DFT results

PBE+D3(BJ) gives TeSe11 (space group C2) (+1.2% biaxial strain in the (001) plane) an average volume per atom of 25.4 Å^3/atom.
MACE-MPA-0 (machine-learned potential) predicts that La$_3$YO$_6$ (space group R$\bar{3}$, no. 148) has an average volume per atom of 17.8 Å^3/atom.
GFN1-xTB (tight binding) gives W3MoSe8 (space group P-6m2) an average volume per atom of 19.0 Å^3/atom.
DFT-LDA predicts that PbBi$_2$Te$_4$ (space group I$\bar{4}$m2, no. 119) has an average volume per atom of 34.5 Å^3/atom.
DFT (PBE) gives Nb5MoN6 (space group Amm2) (+2% uniaxial strain along [010]) an average volume per atom of 10.7 Å^3/atom.
DFT (PBEsol) gives Mg3Pd3As4 (space group P-43m) an average volume per atom of 20.8 Å^3/atom.
PET-OMat-S (machine-learned potential) predicts that TiHfSi$_2$ (space group Pmmm, no. 47) has an average volume per atom of 16.2 Å^3/atom.
AM05 gives face-centered cubic Ta an average volume per atom of 18.1 Å^3/atom. In the lab, Ta (P-421m) shows a volume of 18.44 Å³/atom (295 K, diffraction).
PBE+D3(BJ) predicts that α-CaF$_2$ (-0.75% uniaxial strain along [110]) has an average volume per atom of 13.6 Å^3/atom. Measurements on unstrained CaF2 (Fm-3m) find a volume of 13.59 Å³/atom (diffraction).
PET-OMat-S (machine-learned potential) predicts that Pd2B (space group I4/mcm) has an average volume per atom of 12.0 Å^3/atom. In experiments on Pd2B (Pnnm), the volume is 12.47 Å³/atom (diffraction).
DFT (r2SCAN) predicts that hexagonal Na3Sb (space group P63/mmc) (at 4 GPa) has an average volume per atom of 25.3 Å^3/atom. Experimentally, Na3Sb (P63/mmc) at ambient pressure has a volume of 29.48 Å³/atom (diffraction).
WC predicts that InGa$_3$N$_2$As$_2$ (space group Pm, no. 6) (+1.5% biaxial strain in the (001) plane) has an average volume per atom of 18.1 Å^3/atom.
DFT (PBEsol) gives rock-salt GaAs (space group Fm$\bar{3}$m, no. 225) an average volume per atom of 18.6 Å^3/atom. Experiment gives GaAs (F-43m) a volume of 22.59 Å³/atom (diffraction).
SevenNet-l3i5 (machine-learned potential) gives CoCuAl$_2$ (space group P4/mmm, no. 123) (remark: doubtful: it relaxed to a cell whose proportions differ from the given one's by over 8%) an average volume per atom of 12.8 Å^3/atom.
r²SCAN+D3(BJ) gives hexagonal close-packed Sn an average volume per atom of 26.4 Å^3/atom. Experiment gives Sn (I41/amd) a volume of 27.05 Å³/atom (diffraction).
WC predicts that LiCs$_{2}$SbI$_{6}$ (space group Fm$\bar{3}$m, no. 225) (P = 6 GPa) has an average volume per atom of 33.3 Å^3/atom.
DFT (PBE) predicts that Sn$_2$GeSeTe$_2$ (space group P3m1, no. 156) has an average volume per atom of 29.7 Å^3/atom.
MACE-MPA-0 (machine-learned potential) gives ScCu$_2$InO$_4$ (space group P$\bar{3}$m1, no. 164) an average volume per atom of 13.7 Å^3/atom.
SevenNet-l3i5 (machine-learned potential) predicts that rock-salt HfB (space group Fm-3m) has an average volume per atom of 14.1 Å^3/atom.
CHGNet 0.3.0 (machine-learned potential) predicts that GeSi3C3Sn (space group Pm) (at 7.5 GPa) has an average volume per atom of 13.4 Å^3/atom.
DFT (r2SCAN) gives BaSrTi$_2$O$_6$ (space group I4mm, no. 107) (+2.4% biaxial strain in the (001) plane) an average volume per atom of 12.8 Å^3/atom.
DFT (r2SCAN) predicts that HfTiSe$_4$ (space group Cmmm, no. 65) has an average volume per atom of 24.3 Å^3/atom.
DFT-LDA gives SiGe (space group Imm2, no. 44) an average volume per atom of 20.9 Å^3/atom.
PET-OMat-S (machine-learned potential) predicts that MgZn$_3$O$_4$ (space group P3m1, no. 156) (+0.8% biaxial strain in the (0001) plane) has an average volume per atom of 12.5 Å^3/atom.
DFT (r2SCAN) predicts that RuPt (space group R$\bar{3}$m, no. 166) (+0.5% biaxial strain in the (0001) plane) has an average volume per atom of 14.5 Å^3/atom.
DFT (PBEsol) predicts that SnSi$_2$CGe$_2$ (space group P3m1, no. 156) has an average volume per atom of 19.1 Å^3/atom.
DFT (PBE) gives Ba8Bi2AsP (space group Amm2) an average volume per atom of 42.4 Å^3/atom.
WC predicts that Ru$_4$HfZrSi$_4$ (space group P4/mmm, no. 123) has an average volume per atom of 15.3 Å^3/atom.
DFT (PBE) predicts that W2IrAg (space group Pmm2) (at 3 GPa) has an average volume per atom of 15.5 Å^3/atom.
PET-MAD-S 1.6 (machine-learned potential) gives KWO$_3$ (space group Pm$\bar{3}$m, no. 221) an average volume per atom of 12.1 Å^3/atom.
PBE+D3(BJ) gives 1T-SnS$_2$ (-1% uniaxial strain along [1-100]) an average volume per atom of 22.4 Å^3/atom.
PET-OMAD-S (machine-learned potential) predicts that NbWCO (space group P3m1, no. 156) has an average volume per atom of 12.5 Å^3/atom.